First-principles data

Formula, Symmetry, Case, Functional, Remark, Result, measured
SrPb, Cmcm, under uniaxial strain of -1% in the [100] direction, PBEsol, -, "near-Fermi-level density of states (DOS, window half-width ≈ 0.2 eV) 0.455 states/eV per atom; mean carrier speed at the Fermi energy 4.521 10⁵ m/s; E_strained − E_unstrained 0.621 meV atom⁻¹; σ (uniaxial, tension positive) -0.491 GPa", -
Co4SiGe3, R3, -, PBEsol, -, heat of formation -0.39 eV per atom, -
ZnCd2WN4, Pc, +0.75% biaxial strain in the (001) plane, PBEsol, -, theoretical lowest direct band-gap energy E_dir 1.527 eV, -
SnGeSiN4, Cm, under biaxial strain of -1% in the (001) plane, PET-OMat-S+D3(BJ) (machine-learned potential), -, volume per atom 10.3 Å3/atom, -
NiV2, Fm-3m, -, RPBE, without LO-TO splitting, highest Γ-point phonon frequency 198 cm⁻¹, -
Ru3Co, P-6m2, -, PBE, -, "near-Fermi-level density of states (DOS, window half-width ≈ 0.2 eV) 0.925 states/eV per atom; mean carrier speed at the Fermi energy 4.594 10⁵ m/s; spin polarization near EF -15.09 %; max. atomic spin moment ms 1.334 μB", -
ZnTe, P6_3mc, -, PET-OMat-S (machine-learned potential), -, volume per atom 29.6 Å3/atom, ZnTe (F-43m): volume 28.22 Å³/atom (diffraction)
Zn5STe4, R3m, under biaxial strain of -1.2% in the (0001) plane, PET-OMat-S (machine-learned potential), -, E_strained − E_unstrained 2.444 meV atom⁻¹; average in-plane stress (σxx + σyy)/2 (tensile > 0) -1.210 GPa, -
Sc2In3AlN6, Cm, under biaxial strain of -3.6% in the (001) plane, MACE-MPA-0 (machine-learned potential), -, volume per atom 12.2 Å3/atom, -
YScInN3, I4mm, -, LDA, -, electron band mass 0.26 m_e, -
MoAs2, C2/m, -, revTPSS, -, theoretical electronic band gap 0.00 eV, "band gap 0 eV (a metal, no gap)"
beta-Si3N4, P6_3/m, under biaxial strain of +3% in the (11-20) plane, PBEsol, -, electron band mass 0.50 m_e, "Si3N4 (amorphous): electron mass 0.5 m_e (film, approximate value)"